Computed values

CaCl2 (calcium dichloride) [No. 136] by PBE → theoretical band-gap energy 5.33 eV [observed: CaCl2 (Pnnm): band gap = 10.5 eV (single crystal, XPS and quantum yield)]
vacancy-ordered double perovskite cesium hexachlorotellurate(IV) by r2SCAN+rVV10 → theoretical band-gap energy 2.76 eV [observed: optical gap = 2.51 eV (powder, optical absorption edge)]
BiMg4AlTe4 [No. 160] by r2SCAN → theoretical band-gap energy 1.05 eV
Ta2Te3 [C2/m], no spin by r2SCAN+rVV10 → theoretical band-gap energy 0.00 eV
RbPd2F5 [No. 74] by HSE06 → theoretical band-gap energy 2.54 eV
Li2SbO4 [Imma] by PBE → theoretical band-gap energy 0.00 eV
NaCrTiO4 [No. 11] by r2SCAN → theoretical band-gap energy 1.94 eV
Na2PdH4 [No. 139] by HSE06 → theoretical band-gap energy 3.46 eV
BaMo3Te3 [No. 176] by HSE06 → theoretical band-gap energy 0.00 eV
Ba2LuNbO6 [I4/m] by HSE06 → theoretical band-gap energy 4.54 eV
BaGdMnAsTe2 [No. 63] by r2SCAN → theoretical band-gap energy 0.91 eV
Cs3P7 [No. 8] by r2SCAN+rVV10 → theoretical band-gap energy 2.45 eV
ordered LiBa0.5Sr0.5Bi [No. 164] by HSE06 → theoretical band-gap energy 1.03 eV
BaThAt6 [No. 1], treated as non-magnetic by r2SCAN → theoretical band-gap energy 2.82 eV
YPaO4 [R-3m] by HSE06 → theoretical band-gap energy 4.95 eV
Ba3BiO3Br3 [No. 160] by an optimally tuned hybrid with spin-orbit coupling → theoretical band-gap energy 6.74 eV